DFT results

At the PET-OMat-S (machine-learned potential) level, Zr₂Ni [#140] shows a volume per atom of 18.5 Å³/atom. As measured, Zr2Ni (I4/mcm) has a volume of 18.32 Å³/atom (diffraction). According to PET-OMAD-S (machine-learned potential), Li₂BaSrB₆S₁₂ [#1] has a volume per atom of 21.1 Å³/atom.